Simulation summary

PBEsol predicts that W$_2$NbC$_2$Si in Cm has a formation energy of 0.09 eV per atom.

PBEsol gives the cesium potassium sodium telluride CsKNa$_2$Te$_2$ in P$\bar{3}$m1 a formation energy of -0.98 eV per atom.

SevenNet-l3i5 (machine-learned potential) predicts that LaPO$_4$ in I4$_1$/a has a formation energy of -2.99 eV per atom. As measured, LaPO4 (P21/c) has a formation enthalpy of -1994 kJ/mol (powder, 298 K, oxide melt solution calorimetry).

PET-OMat-S (machine-learned potential) predicts that intermetallic Ti$_4$WIn$_3$ in P4/mmm has a formation energy of -0.15 eV per atom.